## AgGaSeTe [P3m1], on the lattice of InGaSeTe
PBE+D3(BJ) results
average DOS within approximately ±0.2 eV of the Fermi level: 0.686 states/eV per atom

## WMoN2 [Pmm2], (010)-plane biaxial strain: +1%
DFT-PBE results
average DOS within approximately ±0.2 eV of the Fermi level: 0.546 states/eV per atom
average Fermi velocity: 5.244 10⁵ m/s
E_strained − E_unstrained: 3.951 meV atom⁻¹
avg. in-plane stress (+ = tension): 6.235 GPa

## Ru3Al2 [P-6m2]
r2SCAN+rVV10 results
remark: doubtful: the average over energy may be far from the value at the Fermi level itself, and can even change the other way
average DOS within approximately ±0.2 eV of the Fermi level: 1.173 states/eV per atom

## Ti4Al2CN [P-3m1]
WC results
average DOS within approximately ±0.2 eV of the Fermi level: 0.446 states/eV per atom

## HfMnB [P-62m]
DFT-PBEsol results
average DOS within approximately ±0.2 eV of the Fermi level: 0.636 states/eV per atom
spin polarization near the Fermi level: -26.17 %
largest atomic spin magnetic moment: 1.575 Bohr magnetons

## B20 RhSn, uniaxial strain ∥ [110]: +0.5%
DFT-r2SCAN results
remark: doubtful
average DOS within approximately ±0.2 eV of the Fermi level: 0.229 states/eV per atom

## TaVS5 [Pm], on the lattice of TaNbS5
DFT-PBEsol results
average DOS within approximately ±0.2 eV of the Fermi level: 0.654 states/eV per atom
spin polarization near the Fermi level: 22.50 %
largest atomic spin magnetic moment: 0.755 Bohr magnetons

## FeCoGa2 [P4/mmm], -3.6% strain along [110], no Poisson relaxation
DFT-PBEsol results
average DOS within approximately ±0.2 eV of the Fermi level: 0.716 states/eV per atom
average Fermi velocity: 2.735 10⁵ m/s
spin polarization near the Fermi level: -48.31 %
largest atomic spin magnetic moment: 0.449 Bohr magnetons
applied uniaxial stress (σ > 0 for tension): -14.72 GPa

## Rh [Fm-3m]
DFT (LDA) results
average DOS within approximately ±0.2 eV of the Fermi level: 1.226 states/eV per atom
average Fermi velocity: 6.393 10⁵ m/s
Voigt–Reuss–Hill shear modulus: 187.3 GPa
Young's modulus (Voigt–Reuss–Hill average): 470.9 GPa
c11: 506.8 GPa
c12: 231.2 GPa
measured: shear modulus 153 GPa, Young's modulus 379 GPa (293 K, low reliability), C11 413 GPa (single crystal), C12 193.5 GPa (single crystal, 300 K)

## ZrTiSi2 [Pmn21]
DFT (LDA) results
remark: doubtful: the average over energy may be far from the value at the Fermi level itself, and can even change the other way
average DOS within approximately ±0.2 eV of the Fermi level: 0.308 states/eV per atom

## AuInNCl [R3m]
PBE+D3(BJ) results
remark: doubtful
average DOS within approximately ±0.2 eV of the Fermi level: 0.125 states/eV per atom

## fluorite-type PtIn2, (001)-plane biaxial strain: -2%
DFT-r2SCAN results
average DOS within approximately ±0.2 eV of the Fermi level: 0.363 states/eV per atom
average Fermi velocity: 11.79 10⁵ m/s
E_strained − E_unstrained: 6.954 meV atom⁻¹
avg. in-plane stress (+ = tension): -2.574 GPa

## TaNbS3Se [P3m1], +1.6% biaxial strain in the (0001) plane
revTPSS results
average DOS within approximately ±0.2 eV of the Fermi level: 0.843 states/eV per atom

## LuAuGe [P63mc], uniaxial strain ∥ [11-20]: +1.5%
DFT-PBE results
remark: doubtful
average DOS within approximately ±0.2 eV of the Fermi level: 0.150 states/eV per atom

## LaAl4 [I4/mmm]
DFT-PBE results
average DOS within approximately ±0.2 eV of the Fermi level: 0.506 states/eV per atom

## Si5C3Ge2 [R3m], (0001)-plane biaxial strain: +0.5%
DFT-PBEsol results
average DOS within approximately ±0.2 eV of the Fermi level: 0.228 states/eV per atom

## Pd4AuAgSn4 [Pm]
LAK results
average DOS within approximately ±0.2 eV of the Fermi level: 0.303 states/eV per atom

## Ag3Hg [Pm-3m], constrained to the Ti3Hg lattice
DFT-PBEsol results
average DOS within approximately ±0.2 eV of the Fermi level: 0.251 states/eV per atom
average Fermi velocity: 13.31 10⁵ m/s
Voigt–Reuss–Hill shear modulus: 33.82 GPa
Young's modulus (Voigt–Reuss–Hill average): 93.74 GPa
c11: 159.8 GPa
c12: 125.0 GPa

## NiCu [Pm-3m]
DFT (LDA) results
remark: doubtful
average DOS within approximately ±0.2 eV of the Fermi level: 1.181 states/eV per atom
spin polarization near the Fermi level: -29.37 %

## TaNb2N3 [Immm], at a pressure of 4 GPa
LDA (VWN) results
average DOS within approximately ±0.2 eV of the Fermi level: 0.455 states/eV per atom

## Bi2SbS3 [P-3m1]
revTPSS results
average DOS within approximately ±0.2 eV of the Fermi level: 0.517 states/eV per atom

## CuCo2CrO4 [C2/m], -0.5% biaxial strain in the (001) plane
DFT-PBEsol results
average DOS within approximately ±0.2 eV of the Fermi level: 0.240 states/eV per atom
spin polarization near the Fermi level: 17.20 %
largest atomic spin magnetic moment: 3.279 Bohr magnetons
E_strained − E_unstrained: 0.692 meV atom⁻¹
avg. in-plane stress (+ = tension): -1.923 GPa

## TiNbCo4 [F-43m], (111)-plane biaxial strain: +2.4%
TPSS results
average DOS within approximately ±0.2 eV of the Fermi level: 1.420 states/eV per atom
spin polarization near the Fermi level: -19.98 %
largest atomic spin magnetic moment: 0.712 Bohr magnetons

## NbMoN2 [P-6m2], at a pressure of 10 GPa
DFT-PBE results
average DOS within approximately ±0.2 eV of the Fermi level: 0.439 states/eV per atom
average Fermi velocity: 4.956 10⁵ m/s